Computed values

Crystal; Symmetry; Case; Functional; Remark; Result; experiment
AlAu2Zn; P4/mmm; lattice parameters set to MgAu2Al values; optB86b-vdW; -; "density of states within about 0.2 eV of the Fermi energy 0.259 states/eV per atom; avg. Fermi velocity v_F 12.01 10⁵ m/s"; -
Al2In5Sb7; R3m; -; r2SCAN+D4+SOC; doubtful: it includes the strain energy of another functional's geometry; formation energy per atom -0.21 eV atom⁻¹; -
InNTi2; R-3m; -; PBEsol; doubtful: two programs disagree under PBEsol; "ħω_p,ab 3.243 eV; ⟨ρλ⟩ (orientational average) 15.21 10⁻¹⁶ Ω m²; basal-plane resistivity scaling figure of merit (ρ_0λ) 15.43 10⁻¹⁶ Ω m²"; -
ordered Cs0.5Na0.5MgAs; P4mm; -; HSE06; -; formation energy per atom -0.72 eV atom⁻¹; -
Rh6TiV; P4/mmm; -; PET-MAD-S 1.6 (machine-learned potential); -; "elastic constant C44 170.0 GPa; Poisson's ratio (Voigt–Reuss–Hill average) 0.257; polycrystalline longitudinal sound velocity 6.072 km/s; transverse acoustic velocity v_T in polycrystalline form 3.474 km/s; Debye temperature from elastic constants 480.5 K"; -
At3Y; Cmcm; -; rVV10; -; formation energy per atom -1.33 eV atom⁻¹; -
LuIn2Te2S2; Cm; -; HISS; -; theoretical bandgap 0.00 eV; -
Ca2CuO3 (dicalcium cuprate); Immm; uniaxial strain ε = +0.5% along [001]; r2SCAN; -; atomic volume 12.4 Å^3/atom; unstrained Ca2CuO3 (Immm): volume 12.56 Å³/atom (diffraction)
Mg2C3 (magnesium sesquicarbide); C2/m; -1.5% (100) biaxial strain; PBEsol; without LO-TO splitting; top zone-centre optical mode 1721 1/cm; -
C2CuNa; P4/mmm; uniaxial strain ε = -0.5% along [100]; r2SCAN+D4; without LO-TO splitting; top zone-centre optical mode 2004 1/cm; -
Al4O4I3Br; Cm; -; SevenNet-0+D3(BJ) (machine-learned potential); without LO-TO splitting; top zone-centre optical mode 662 1/cm; -
LiSTeY; P3m1; -; PBEsol; without LO-TO splitting; top zone-centre optical mode 384 1/cm; -
Cs2BaSrCl6; P4/m; -; PBEsol+D3; -; atomic volume 36.0 Å^3/atom; -
AlBN2; P-4m2; -; rVV10; -; atomic volume 8.2 Å^3/atom; -
As4BeMgSi2; I-4; -; BEEF-vdW; -; lowest optical phonon frequency at Γ (imaginary shown as negative) 93.05 1/cm; -
Ga9NAs8; P31m; -; LDA; doubtful: it includes the strain energy of another functional's geometry; formation energy per atom -0.28 eV atom⁻¹; -
AuCdGaLa; F-43m; -; HSE06; -; atomic volume 22.9 Å^3/atom; -
Al2B4Hf3; R32; uniaxial strain ε = +1.6% along [1-100]; PBEsol; -; lowest optical phonon frequency at Γ (imaginary shown as negative) 112.9 1/cm; -
Li2PbGeCl6; R3; -; PBEsol; -; "harmonic mean of the directional hole effective masses 2.788 m_e; modulus of rigidity (Hill average) 8.17 GPa; E_Hill 21.44 GPa; elastic constant C11 32.97 GPa; elastic constant C12 18.68 GPa"; -
NZnZr2; R-3m; -; r2SCAN+D3(BJ)-ATM; -; formation energy per atom -1.11 eV atom⁻¹; -
Rh3Ru; Pm-3m; -; HSEsol; doubtful: it includes the strain energy of another functional's geometry; mixing energy relative to Rh and Ru in the Fm-3m structure 13.64 meV atom⁻¹; -
CaClI; C2/m; uniaxial strain ε = -1.5% along [001]; HISS; -; theoretical bandgap 5.83 eV; -
ordered Cd0.2Zn0.8S0.6Te0.4; R3m; -1.5% (11-20) biaxial strain; Stillinger-Weber (force field); -; atomic volume 23.8 Å^3/atom; -
BaSr3Zn2; P4mm; -; AM05; -; formation energy per atom -0.09 eV atom⁻¹; -
AuPdSn; F-43m; -; N12; without LO-TO splitting; top zone-centre optical mode 158 1/cm; -
Al3MoNbTi3; P4mm; -; PBEsol; -; atomic volume 15.9 Å^3/atom; -
CHf2N2Nb2; Imm2; -; HSE06; -; theoretical bandgap 0.00 eV; -
Cu2O4Si; I-42d; +1.6% (001) biaxial strain; r2SCAN; without LO-TO splitting; top zone-centre optical mode 903 1/cm; -
CuAgGa4As2S4; C222; -; r2SCAN+D4+SOC; -; formation energy per atom -0.59 eV atom⁻¹; -
N4Nb2TaTi; P3m1; -; PET-MAD-S 1.6 (machine-learned potential); -; K_0 256 GPa; -
Na2HgGeSe4; I-42m; -; optB88-vdW; doubtful: it includes the strain energy of another functional's geometry; formation energy per atom -0.60 eV atom⁻¹; -
ordered InGa0.5Al0.5O3; P-6m2; pressure: 10 GPa; PBEsol+D3(BJ); -; theoretical bandgap 2.10 eV; -